Simulation summary

| Formula | Symmetry | System | Theory | Remark | Result | experimental value |
|---|---|---|---|---|---|---|
| CdRbSbBr3Cl3 | P1 | - | r²SCAN | - | volumetric mass density 3.477 g/cm^3; mean NN distance 2.762 Å; lattice parameter a 7.029 Å; length of lattice vector b 7.063 Å; lattice parameter c 7.364 Å; Cl–neighbour distance averaged over the 2 closest atoms 2.663 Å | - |
| GaS (gallium(II) sulfide) | R-3m | -1.5% uniaxial strain along [0001] | HSE06+D3(BJ) | - | calculated lowest direct bandgap 2.506 eV | GaS (3-layer polytype, R-3m): band gap 2.55 eV (film, room-temperature photoluminescence) |
| Pd4InGaAl4 | C2/m | -3% uniaxial strain along [001] | r2SCAN+SOC | - | calculated energy gap 0.0 eV | - |
| Zr2CaSO8 | Cmmm | - | LDA | - | calculated lowest direct bandgap 2.057 eV | - |
| ZrSn2Se6 | R-3 | -3.6% biaxial strain in the (0001) plane | HSE06+D3(BJ) | - | volume per atom 24 Å³ per atom | - |
| PtMo | Pmma | - | LDA | - | volume per atom 15 Å³ per atom | - |
| BiSbOS2 | P4/nmm | -1.5% biaxial strain in the (001) plane | r2SCAN+D3(BJ) | - | strain energy 6.252 meV per atom; avg. in-plane stress (+ = tension) -3.298 GPa | - |
| HfRuCoAl | F-43m | - | SCAN | - | volume per atom 14 Å³ per atom | - |
| Na2RbCsBrCl3 | Cm | - | PBEsol | - | frequency of the lowest Γ-point optical mode (negative values denote imaginary frequencies) 49.47 cm-1; mean clamped-ion dielectric constant 2.564; orientationally averaged refractive index in the long-wavelength limit 1.601 | - |
| Pt2Mo5Ti | P-4m2 | - | PET-OMat-S (machine-learned potential) | - | volume per atom 16 Å³ per atom | - |
| InAl3P4 | P3m1 | +2.25% shear strain between [0001] and [1-100] | HISS | - | calculated energy gap 2.4 eV | - |
| MnCd2Se3 | P63mc | on the lattice of Cd2MnS3 | HSE06 | - | highest spin moment of any atom 4.478 μB | - |
| Cu4S3O | I-42m | - | HSE06 | - | DOS near EF (about ±0.2 eV) 0.332 states/eV per atom | - |
| ThTeF2 | Pmmn | -2.4% uniaxial strain along [001] | Hartree-Fock | - | volume per atom 20 Å³ per atom | - |
| CaSrRbO6I | R3 | - | PBEsol | - | CBM effective mass 0.60 mₑ | - |
| Ba2STe | R3m | - | PET-OMAD-S (machine-learned potential) | - | volume per atom 49 Å³ per atom | - |
| WHg2MgN4 | I-42m | - | PET-MAD-S 1.6 (machine-learned potential) | - | G_VRH 35.58 GPa; isotropic Young's modulus in the Voigt–Reuss–Hill (VRH) scheme 96.17 GPa; elastic stiffness c11 144.9 GPa; elastic stiffness c12 87.58 GPa; elastic stiffness c13 89.71 GPa; elastic stiffness c33 147.8 GPa | - |
| Zn3MgSSe3 | Pmm2 | - | r²SCAN | - | static k value 9 | - |
| V3Ba2O9 | P21 | +2.25% uniaxial strain along [001] | r2SCAN+D3(BJ)-ATM | - | magnetization M 0.1 Bohr magnetons per atom | - |
| RuTi3 | Immm | - | r²SCAN | - | longest Ti–neighbour distance in the first coordination sphere 3.325 Å | - |
| Li2Ba2PAs | P-6m2 | - | HLE16 | - | hole effective mass (harmonic mean over directions) 0.492 mₑ | - |
| InAg5F8 | I-4 | - | r²SCAN | - | G_VRH 6.10 GPa; isotropic Young's modulus in the Voigt–Reuss–Hill (VRH) scheme 17.84 GPa; elastic stiffness c11 88.95 GPa; elastic stiffness c12 72.06 GPa; elastic stiffness c13 70.77 GPa | - |
| Ag2Ti | Cmmm | - | PBEsol | - | bulk modulus B 116 GPa | - |
| PdZrHfMg | P4mm | - | PBEsol | doubtful: it relaxed to a cell whose proportions differ from the given one's by over 8% | volume per atom 19 Å³ per atom | - |
| Zr3SnSTe7 | P3m1 | - | r²SCAN | doubtful: it includes the strain energy of another functional's geometry | ΔHf -0.9 eV per atom | - |
| CsGeSbBr6 | P312 | - | PBEsol | - | CBM effective mass 0.63 mₑ | - |
| SnMg3Se4 | I-42m | - | LDA | doubtful | CBM effective mass 0.56 mₑ | - |
| HfNiGa | I4mm | - | PBEsol | - | ΔHf -0.4 eV per atom | - |
| Ge3Si | P-4m2 | at 8 GPa | r²SCAN | - | relative change in volume ΔV/V0 -8.174 % | - |
| PbRu2O6 | P-31m | - | SevenNet-l3i5 (machine-learned potential) | without LO-TO splitting | highest optical phonon frequency at Γ 550 cm-1 | - |
| Zn3Be2SSe4 | R3m | - | LDA+U | - | hole effective mass (harmonic mean over directions) 0.398 mₑ | - |
| NbS2F2 | P-1 | at 4 GPa | HSE06+D3(BJ) | without LO-TO splitting | highest optical phonon frequency at Γ 623 cm-1 | - |